Simulation summary

Compound, Space group, Case, lab value, Method, Remark, Result
chalcopyrite cadmium silicon phosphide, -, ε_biax = -1.5% in the (001) plane, "unstrained CdSiP2 (chalcopyrite, I-42d): band gap 2.2 eV (298 K)", LAK, -, calculated bandgap 2.10 eV
Y6Al2C, Fm-3m, -, -, WC, doubtful: it includes the strain energy of another functional's geometry, E_f -0.36 eV atom⁻¹
SrCa2LaNi, P4/mmm, -, -, GGA-PBEsol, -, frequency of the lowest Γ-point optical mode (negative values denote imaginary frequencies) 58.30 cm-1
LaZnSi, Imma, -, -, MACE-MPA-0 (machine-learned potential), -, frequency of the lowest Γ-point optical mode (negative values denote imaginary frequencies) 80.26 cm-1
CaWSe4, I41/a, -, -, r²SCAN, doubtful, mean electronic dielectric constant ε∞ 7.606; zero-frequency electronic refractive index (directional average) 2.758
GdGaO3, R3c, -, -, AM05+U+SOC, -, CBM effective mass 0.46 m₀
La3P2Te, Immm, -, -, r²SCAN, -, density 5.607 g/cm3; avg. NN distance rNN 3.008 Å; lattice parameter along the a axis 4.344 Å; lattice constant b 6.246 Å; c 13.24 Å; average of the 6 shortest interatomic distances from the Te site 3.217 Å
K2TaSCl5, I4mm, -, -, r²SCAN, doubtful, directionally averaged hole effective mass (harmonic mean) 1.556 m₀
Cd5MgS4Se2, Pmm2, -, -, RS-DDH, -, calculated bandgap 2.43 eV
Ti4AlO2S, P-6m2, -, -, MACE-MPA-0 (machine-learned potential), doubtful: it relaxed to a cell whose proportions differ from the given one's by over 8%, frequency of the lowest Γ-point optical mode (negative values denote imaginary frequencies) 103.1 cm-1
zirconium monoarsenide (ZrAs), P6_3mc, -, -, WC, doubtful: it includes the strain energy of another functional's geometry, total-energy difference E − E_P63/mmc 872.2 meV atom⁻¹
CaTiNi2, P4/mmm, -, -, GGA-PBEsol, -, calculated bandgap 0.00 eV
CaC4S4, I41/amd, -, -, GGA-PBEsol, doubtful, directionally averaged hole effective mass (harmonic mean) 1.480 m₀
CrMoCo8, P4/m, -, -, GGA-PBEsol, doubtful, elastic stiffness constant C13 192.0 GPa; elastic stiffness constant C33 350.9 GPa; elastic stiffness constant C44 178.1 GPa; largest atomic spin magnetic moment 1.115 μ_B; Poisson's ratio (Voigt–Reuss–Hill average) 0.276; isotropic aggregate VP 6.492 km/s
SnMn2S6, P-3m1, on the lattice of TiMn2S6, -, rVV10, -, frequency of the lowest Γ-point optical mode (negative values denote imaginary frequencies) 28.53 cm-1
K2NaLiS2, P-4m2, -, -, DFT-LDA, -, mean atomic volume 22.0 Å³/atom
beta-diplatinum silicide, -, -, "Pt2Si (I4/mmm): formation enthalpy -190 kJ/mol (298.15 K, calorimetry)", PET-OMat-S (machine-learned potential), -, E_f -0.63 eV atom⁻¹
NiWF6, R-3, -, -, DFT-LDA, doubtful: it includes the strain energy of another functional's geometry, E_f -2.33 eV atom⁻¹
β1-Cu3Al, Fm-3m, -, -, GGA-PBEsol, -, mean atomic volume 12.0 Å³/atom
Li2CdSiSe2Te2, Fmm2, -, -, GGA-PBEsol, -, mean atomic volume 26.4 Å³/atom
In2GaBi3, Cm, -, -, GGA-PBEsol, -, frequency of the lowest Γ-point optical mode (negative values denote imaginary frequencies) 19.26 cm-1
YAgS2, P-421m, on the lattice of YAgSe2, -, DD-r²SCANH, -, calculated minimum direct band gap 2.581 eV
CuHg2GaS4, I-4, -, -, PET-OMAD-S (machine-learned potential), -, elastic stiffness constant C44 32.01 GPa; Poisson's ratio (Voigt–Reuss–Hill average) 0.357; isotropic aggregate VP 3.922 km/s; isotropic aggregate VS 1.851 km/s; Debye characteristic temperature from elastic data 223.2 K
AgInSn, Ima2, -, -, GGA-PBEsol, -, mean atomic volume 22.3 Å³/atom